When SrGa4 (I4/mmm) is calculated with DFT-r2SCAN, the calculated density is 5.810 g/cm³, the average nearest-neighbor distance is 2.731 Å, the cell parameter a is 4.430 Å, the length of lattice vector c is 10.68 Å and the average first-shell bond length around the Ga site is 2.614 Å. As measured, it has a = 4.447, c = 10.73 Å (120 K, diffraction).

We ran DFT-r2SCAN on ScTaB2 (Amm2) and found that its calculated density is 8.497 g/cm³, its average nearest-neighbor distance is 2.143 Å, its cell parameter a is 3.139 Å, its unit-cell parameter b is 3.400 Å, its length of lattice vector c is 9.065 Å and its ⟨dNN⟩ (Ta site, 6-fold coordination) is 2.401 Å.

We ran DFT-r2SCAN on zirconium(IV) sulfide (P21/c) and found that its calculated density is 4.151 g/cm³, its average nearest-neighbor distance is 2.547 Å, its cell parameter a is 6.163 Å, its unit-cell parameter b is 6.409 Å, its length of lattice vector c is 6.386 Å and its conventional-cell β is 99.74 degrees. Experiment gives ZrS2 (hexagonal, P-3m1) a density of 3.82 g/cm³ (298 K).

When NaAgH3 (I4/mmm) is calculated with DFT-PBEsol, the calculated density is 4.319 g/cm³, the average nearest-neighbor distance is 2.008 Å, the cell parameter a is 5.260 Å, the length of lattice vector c is 7.440 Å and the ⟨dNN⟩ (Na site, 12-fold coordination) is 2.630 Å.

When Ca2Si3 (Immm) is calculated with DFT-r2SCAN, the calculated density is 2.615 g/cm³, the average nearest-neighbor distance is 2.714 Å, the cell parameter a is 4.008 Å, the unit-cell parameter b is 5.747 Å, the length of lattice vector c is 9.064 Å and the average first-shell bond length around the Si site is 2.567 Å.

When CaAu2Sn2 (P21/m) is calculated with DFT-r2SCAN, the calculated density is 9.087 g/cm³, the average nearest-neighbor distance is 2.815 Å, the cell parameter a is 4.994 Å, the unit-cell parameter b is 4.575 Å, the length of lattice vector c is 10.83 Å and the conventional-cell β is 97.48 degrees.

We ran DFT-r2SCAN on K2RbSc3S6 (Cm) and found that its calculated density is 2.878 g/cm³, its average nearest-neighbor distance is 2.745 Å, its cell parameter a is 6.618 Å, its unit-cell parameter b is 11.46 Å, its length of lattice vector c is 7.787 Å and its conventional-cell β is 106.5 degrees.

We ran DFT-r2SCAN on LiSr2LaSe4 (P2/m) and found that its calculated density is 4.589 g/cm³, its average nearest-neighbor distance is 3.001 Å, its cell parameter a is 7.417 Å, its unit-cell parameter b is 4.380 Å, its length of lattice vector c is 7.498 Å and its conventional-cell β is 108.9 degrees.